{"compound": "CuAlCr₄S₈", "space_group": "F-43m", "method": "GGA-PBE", "remark": "doubtful: so small a gap may close between the k-points", "calculated band gap [eV]": 0.09}
{"compound": "B11 TiCu", "system": "-3% strain applied along the [001] axis", "method": "GGA-PBE", "volume [Å3/atom]": 14.4, "measured": "unstrained TiCu (P4/nmm): volume = 14.22 Å³/atom (diffraction)"}
{"compound": "Ge2SeTe", "space_group": "P4/mmm", "system": "at 1.5 GPa", "method": "GGA-PBEsol", "bulk modulus [GPa]": 66, "measured": "Ge2SeTe (alloy, R3m) at ambient pressure: bulk modulus = 43 GPa (synchrotron powder XRD in a diamond anvil cell)"}
{"compound": "cubic perovskite KNiF3", "space_group": "Pm-3m", "system": "+0.75% biaxial strain in the (001) plane", "method": "PBEsol+U", "remark": "not the ground state", "maximum site-projected spin moment [μ_B]": 1.800, "energy relative to the unstrained structure [meV per atom]": 0.906, "mean in-plane normal stress in the tension-positive convention [GPa]": 1.511, "measured": "unstrained KNiF3 (perovskite, Pm-3m): ordered moment = 1.9 μB (for Ni, neutron diffraction)"}
{"compound": "CaLaGaO₄", "space_group": "I4mm", "method": "MACE-MPA-0 (machine-learned potential)", "formation energy from the elements [eV atom⁻¹]": -2.88}
{"compound": "Sn₂ScTaO₆", "space_group": "Fm-3m", "method": "HSE", "calculated E_g^dir [eV]": 2.773}
{"compound": "TiVC₂", "space_group": "R-3m", "system": "-3% biaxial strain in (11-20), no Poisson relaxation", "method": "GFN1-xTB (tight binding)", "energy relative to the unstrained structure [meV per atom]": 29.81, "mean in-plane normal stress in the tension-positive convention [GPa]": -19.05}
{"compound": "SnO₂", "space_group": "P4₂/nmc", "method": "DFT-LDA", "calculated E_g^dir [eV]": 0.685, "measured": "SnO2 (P42/mnm): band gap = 3.5 eV (approximate)"}
{"compound": "ordered In₀.₅Al₀.₅As₀.₂₅Sb₀.₇₅", "space_group": "R3m", "method": "GGA-PBEsol", "remark": "doubtful: it includes the strain energy of another functional's geometry", "formation energy from the elements [eV atom⁻¹]": -0.11}
{"compound": "Sn3GeSi2N8", "space_group": "Pm", "system": "+1.5% uniaxial strain along [010], other dimensions held", "method": "optB88-vdW", "electron effective mass [m0]": 0.22}
{"compound": "Mn₃Si", "space_group": "Pm-3m", "system": "with the lattice vectors of Ni₃Si", "method": "DFT-LDA", "remark": "doubtful", "average band velocity magnitude at E_F [10⁵ m/s]": 2.388}
{"compound": "NaAgTe", "space_group": "P4/nmm", "method": "DFT-LDA", "m_h* (harmonic average over directions) [m0]": 0.145, "polycrystalline shear modulus in the Voigt-Reuss-Hill approximation [GPa]": 13.93, "Hill-averaged Young's modulus [GPa]": 37.27, "elastic stiffness coefficient c11 [GPa]": 73.57, "elastic stiffness coefficient c12 [GPa]": 15.03}
{"compound": "WCu", "space_group": "P4/nmm", "system": "-1.6% (100) biaxial strain", "method": "GGA-PBEsol", "D(E) averaged from about 0.2 eV below to about 0.2 eV above E_F [states/eV per atom]": 0.559, "average band velocity magnitude at E_F [10⁵ m/s]": 3.889, "energy relative to the unstrained structure [meV per atom]": 6.749, "mean in-plane normal stress in the tension-positive convention [GPa]": -4.555}
{"compound": "Hf₄AlN₃", "space_group": "P6₃/mmc", "system": "+1% (0001) biaxial strain", "method": "GGA-PBEsol", "volume [Å3/atom]": 13.5}
{"compound": "DyFe₄B₄", "space_group": "P4₂/n", "method": "GGA-PBE", "formation energy from the elements [eV atom⁻¹]": -0.49}
{"compound": "FeCl₂", "system": "two-dimensional crystal", "method": "r2SCAN+rVV10", "D(E) averaged from about 0.2 eV below to about 0.2 eV above E_F [states/eV per atom]": 0.711, "spin polarization P close to the Fermi level [%]": -100, "maximum site-projected spin moment [μ_B]": 3.567}